Calculated properties

GFN1-xTB (tight binding) predicts that a neutral F interstitial in Si [I41/amd] (under -0.8% of biaxial strain in the (001) plane, 32-atom cell) (remark: doubtful) has a calculated widest DOS gap near the Fermi level E$_F$ of 0.238 eV and a calculated highest occupied to lowest unoccupied eigenvalue gap of 0.000 eV. Experiment gives undoped Si (Fd-3m) a band gap of 1.11 eV (300 K).
r2SCAN predicts that InHF2 [P4/mmm] has a calculated widest DOS gap near the Fermi level E$_F$ of 1.682 eV and a calculated highest occupied to lowest unoccupied eigenvalue gap of 1.682 eV.
r2SCAN predicts that a neutral Al interstitial in GaAlN2 [P3m1] (36-atom cell) has a calculated widest DOS gap near the Fermi level E$_F$ of 1.502 eV and a calculated highest occupied to lowest unoccupied eigenvalue gap of 0.754 eV.
rVV10 predicts that Bi substituting for Te (next to 3 Sc) in ScGe2SbTe5 [P3m1] (1 in 20) has a calculated widest DOS gap near the Fermi level E$_F$ of 0.253 eV and a calculated highest occupied to lowest unoccupied eigenvalue gap of 0.000 eV.
HSE06 gives HfZrSe4 [I-4m2] a calculated widest DOS gap near the Fermi level E$_F$ of 0.464 eV and a calculated highest occupied to lowest unoccupied eigenvalue gap of 0.464 eV.
LDA (VWN) predicts that trigonal SnSSe [P3m1, trigonal] has a calculated widest DOS gap near the Fermi level E$_F$ of 0.218 eV and a calculated highest occupied to lowest unoccupied eigenvalue gap of 0.218 eV. As measured, SnSSe (alloy, P-3m1) has a band gap of 1.59 eV (nanostructure, diffuse reflectance).
WC gives trigonal AlGaAs$_2$ [P3m1, trigonal] (ε$_{biaxial}$ = -0.8%, strain plane (0001)) a calculated widest DOS gap near the Fermi level E$_F$ of 0.848 eV and a calculated highest occupied to lowest unoccupied eigenvalue gap of 0.848 eV.
r2SCAN gives orthorhombic Ga$_3$PAs$_2$ [Pmm2, orthorhombic] a calculated widest DOS gap near the Fermi level E$_F$ of 1.436 eV and a calculated highest occupied to lowest unoccupied eigenvalue gap of 1.436 eV.
PBEsol gives an In$_\text{Ti}$ center in tetragonal Ti$_2$CaSrO$_6$ [I-42m, tetragonal] (1 in every 8 substituted) (remark: doubtful: the moment doesn't fit the electron count, so bands are partly filled on this k-mesh) a calculated widest DOS gap near the Fermi level E$_F$ of 2.214 eV and a calculated highest occupied to lowest unoccupied eigenvalue gap of 0.000 eV.
PBEsol gives a neutral Zn vacancy (site 1 of 3) in MgZn2O3 [Pmm2] (24-atom cell) a calculated widest DOS gap near the Fermi level E$_F$ of 1.468 eV and a calculated highest occupied to lowest unoccupied eigenvalue gap of 0.000 eV. As measured, MgZn2O3 (alloy, P63mc) has a band gap of 3.99 eV (film, optical transmission).
PBE+D3(BJ) predicts that a F$_\text{O}$ center in brucite-type H$_2$CdO$_2$ (at a (0001) biaxial strain of -1.6% (ordered structure's axes), site fraction 1/12) has a calculated widest DOS gap near the Fermi level E$_F$ of 1.593 eV and a calculated highest occupied to lowest unoccupied eigenvalue gap of 0.000 eV. When H2CdO2 (P-3m1) is measured, the band gap is 4.45 eV (nanostructure, 40 nm, optical absorption).
HSE06+D3(BJ) predicts that a Sb$_\text{S}$ center in trigonal Cd$_2$STe [P3m1, trigonal] (with 16.7% antimony and +3% equibiaxial strain parallel to (0001) in the ordered crystal's frame) has a calculated widest DOS gap near the Fermi level E$_F$ of 0.942 eV and a calculated highest occupied to lowest unoccupied eigenvalue gap of 0.000 eV.
PBE gives orthorhombic Al$_2$GaP$_3$ [Imm2, orthorhombic] a calculated widest DOS gap near the Fermi level E$_F$ of 1.633 eV and a calculated highest occupied to lowest unoccupied eigenvalue gap of 1.633 eV.
HSE06@PBE predicts that a neutral S-on-Se antisite (site 1 of 2) in Zn3SSe2 [P3m1] (24-atom cell) has a calculated widest DOS gap near the Fermi level E$_F$ of 2.542 eV and a calculated highest occupied to lowest unoccupied eigenvalue gap of 2.542 eV.
LDA predicts that tetragonal Hf$_2$GeSiO$_8$ [I-4, tetragonal] has a calculated widest DOS gap near the Fermi level E$_F$ of 4.250 eV and a calculated highest occupied to lowest unoccupied eigenvalue gap of 4.250 eV.
PBEsol0 gives a neutral V$_\text{Si}$ center (site 4 of 5) in monoclinic GeSi$_5$N$_8$ [Pm, monoclinic] (28-site supercell) a calculated widest DOS gap near the Fermi level E$_F$ of 3.226 eV, a calculated highest occupied to lowest unoccupied eigenvalue gap of 0.000 eV, a net magnetic moment of the simulation cell (spin only) of 4 μ_B and a maximum atom-resolved spin moment of 0.718 μ_B.
HSE06@PBE gives Hf3ZrO8 [I-42m] a calculated widest DOS gap near the Fermi level E$_F$ of 6.449 eV and a calculated highest occupied to lowest unoccupied eigenvalue gap of 6.449 eV.
vdW-DF predicts that a neutral V$_\text{Ge}$ center in trigonal Ge$_2$As$_2$Te$_5$ [P-3m1, trigonal] (36-site supercell) has a calculated widest DOS gap near the Fermi level E$_F$ of 0.515 eV and a calculated highest occupied to lowest unoccupied eigenvalue gap of 0.000 eV.
HSE06 gives a neutral Y$_\text{Sc}$ center (site 1 of 2) in tetragonal InSc$_2$YN$_4$ [I-4m2, tetragonal] (32-site supercell) a calculated widest DOS gap near the Fermi level E$_F$ of 1.740 eV and a calculated highest occupied to lowest unoccupied eigenvalue gap of 1.740 eV.
PW91 predicts that a neutral V$_\text{O}$ center (next to 2 Mg and 4 Zn) in cubic Zn$_3$MgO$_4$ [Pm-3m, cubic] (32-site supercell) has a calculated widest DOS gap near the Fermi level E$_F$ of 1.486 eV and a calculated highest occupied to lowest unoccupied eigenvalue gap of 1.486 eV. As measured, Mg0.25Zn0.75O (alloy, wurtzite, P63mc) has a band gap of 3.8 eV (film, 300 K, optical absorption).
PBE+D3 gives trigonal GaAlCu$_2$O$_4$ [P-3m1, trigonal] a calculated widest DOS gap near the Fermi level E$_F$ of 1.122 eV and a calculated highest occupied to lowest unoccupied eigenvalue gap of 1.122 eV. Experiment gives CuAl0.5Ga0.5O2 (alloy, R-3m) a band gap of 2.84 eV (optical absorption).
HSE06@PBE gives rhombohedral SnZrGeSi$_3$N$_8$ [R3m, rhombohedral] a calculated widest DOS gap near the Fermi level E$_F$ of 2.193 eV and a calculated highest occupied to lowest unoccupied eigenvalue gap of 2.193 eV.
HSE06 gives a neutral O$_\text{i}$ center in trigonal Sn$_3$GeSi$_2$ [P3m1, trigonal] (24-site supercell) a calculated widest DOS gap near the Fermi level E$_F$ of 0.766 eV and a calculated highest occupied to lowest unoccupied eigenvalue gap of 0.766 eV.
LDA predicts that a neutral Sn-on-Se antisite (site 1 of 2) in Pb3Sn2S3Se2 [Cm] (30-atom cell) has a calculated widest DOS gap near the Fermi level E$_F$ of 0.238 eV and a calculated highest occupied to lowest unoccupied eigenvalue gap of 0.000 eV.